compound & symmetry & system & experiment & theory & remark & result \\
\hline
W3MoS8 & P-6m2 & - & - & GFN1-xTB (tight binding) & - & volume 17.1 Å³/atom \\
TlCl (thallous chloride) & Fm-3m, cubic & - & TlCl (CsCl structure, Pm-3m): smallest direct gap 3.41 eV (4.2 K, X6+ to X6-) & GW (G₀W₀@PBE) & - & theoretical smallest direct gap 3.955 eV \\
beta-Si3N4 & P63/m & +1.6% uniaxial strain along [0001] & - & GFN1-xTB (tight binding) & - & energy relative to the unstrained cell 2.854 meV/atom; uniaxial stress, positive in tension 5.011 GPa \\
lanthanum titanium tantalum oxide LaTi2TaO8 & I-4m2, tetragonal & - & - & GGA-PBEsol & - & mean electron effective mass 1.05 m_e \\
fcc copper & - & 2.5 GPa & Cu (Fm-3m) at ambient pressure: band gap 0 eV (a metal, no gap) & PBE+D3(BJ) & - & theoretical band gap 0.00 eV \\
indium thallium gallium selenide InTl2GaSe4 & P2/m, monoclinic & - & - & GGA-PBEsol & - & shortest distance from In to its first shell of neighbours 2.747 Å; longest distance from In to its first shell of neighbours 2.757 Å \\
BiS2 (bismuth disulfide) & C2/m, monoclinic & biaxially strained by +2% in the (001) plane & - & PBE+D3(BJ) & - & longest distance from S to its first shell of neighbours 2.852 Å; strain normal to the (001) plane -1.325 % \\
ordered Mg0.6Zn0.4O & R-3m, rhombohedral & 2 GPa & - & GGA-PBE & - & lattice constant a 3.017 Å; lattice constant c 36.95 Å; density 4.850 g/cm³; mean distance to the nearest neighbour 2.125 Å; shortest distance from O to its first shell of neighbours 2.107 Å; longest distance from O to its first shell of neighbours 2.160 Å \\
strontium vanadium oxide Sr2V3O9 & Cc, monoclinic & - & - & PBE+U & - & net magnetic moment 0.07 μB/atom \\
ordered SnS0.5Te0.5 & P4/mmm, tetragonal & 1 GPa & - & GGA-PBEsol & - & volume 28.3 Å³/atom \\
CoAl4 intermetallic & Ccce, orthorhombic & constrained to the PdAl4 lattice & - & GGA-PBEsol & - & density of states within about 0.2 eV of the Fermi level 0.648 states/eV per atom \\
2H-tungsten(IV) selenide & - & - & volume 20.15 Å³/atom (diffraction) & PBE+D3(BJ) & - & volume 19.9 Å³/atom \\
NbNO & C2/m, monoclinic & - & - & GGA-PBEsol & - & formation energy -1.84 eV/atom \\
tungsten molybdenum vanadium sulfide WMo2VS8 & Pm, monoclinic & - & - & GGA-PBE & doubtful: it includes the strain energy of another functional's geometry & formation energy -0.78 eV/atom \\
tetragonal LiYO2 & I41/amd & - & - & HSE06@PBE & - & theoretical band gap 6.04 eV \\
MgAg2In & Fm-3m & - & - & GGA-PBEsol & - & density of states within about 0.2 eV of the Fermi level 0.205 states/eV per atom; mean Fermi velocity 14.12 10⁵ m/s; Drude plasma energy (mean over directions) 7.624 eV; resistivity times mean free path, ρλ (mean over directions) 11.91 10⁻¹⁶ Ω m² \\
Pd2Pt3Ni3 intermetallic & Pmmm, orthorhombic & - & - & MACE-MPA-0 (machine-learned potential) & - & shear modulus (Hill average) 72.04 GPa; Young's modulus (Hill average) 193.4 GPa \\
scandium zinc indium oxide ScZnInO4 & R3m, rhombohedral & biaxially strained by +0.5% in the (0001) plane & - & GGA-PBEsol & - & strain normal to the (0001) plane -0.432 % \\
CdZn2S2Se & P3m1, trigonal & - & - & SevenNet-0 (machine-learned potential) & - & formation energy -0.69 eV/atom \\
InTe & - & sheet, -1% biaxial strain in its plane & - & PET-OMat-S (machine-learned potential) & - & energy relative to the unstrained cell 1.403 meV/atom; mean in-plane stress, positive in tension -0.546 N/m \\
silver zinc silicide Ag3Zn3Si2 & Pmm2, orthorhombic & - & - & PET-OMat-S (machine-learned potential) & doubtful: it relaxed to a cell whose proportions differ from the given one's by over 8% & volume 16.3 Å³/atom \\
NaCl (table salt) & P6_3/mmc, hexagonal & - & NaCl (Fm-3m): volume 22.19 Å³/atom (diffraction) & LDA & - & volume 21.2 Å³/atom \\
TiTaRu2 & P4/mmm & -0.5% biaxial strain in the (001) plane & - & r²SCAN & - & volume 15.0 Å³/atom \\
ordered Ge1.5Si1.5N4 & R-3m, rhombohedral & (0001) biaxial strain, ε_∥ = +1.5%, ε_⊥ = 0 & - & GGA-PBE & doubtful & energy relative to the unstrained cell 8.096 meV/atom \\
4H-germanium & P6_3/mmc, hexagonal & - & Ge (Fd-3m): highest zone-centre phonon 300 cm⁻¹ (at room temperature, by Raman spectroscopy, on intrinsic Ge) & GGA-PBE & without LO-TO splitting & highest zone-center phonon frequency 279 cm-1 \\
PtNiAgCu5 intermetallic & Pmm2, orthorhombic & +1.5% strain applied along the [001] axis & - & r²SCAN & - & density of states within about 0.2 eV of the Fermi level 0.404 states/eV per atom \\
LaGaAl2O6 & R3 & - & - & GGA-PBE & - & formation energy -2.69 eV/atom \\
TaSi & Cmmm & - & - & GGA-PBEsol & - & lowest optical phonon at the zone centre (negative if imaginary) -92.48 cm⁻¹ \\
lead hafnium zirconium oxide Pb2HfZrO6 & P4/mmm, tetragonal & - & - & LDA & doubtful: it includes the strain energy of another functional's geometry & formation energy -2.88 eV/atom \\
Co2Ni5 & Immm & +2% uniaxial strain along [100] & - & GGA-PBEsol & - & volume 10.4 Å³/atom \\
HgGe4S5 & I4/mmm, tetragonal & - & - & vdW-DF-C09 & - & density of states within about 0.2 eV of the Fermi level 0.127 states/eV per atom \\
iron gallium carbide Fe6Ga2C & P4/mmm, tetragonal & biaxially strained by -2.4% in the (100) plane & - & GGA-PBEsol & - & volume 10.7 Å³/atom \\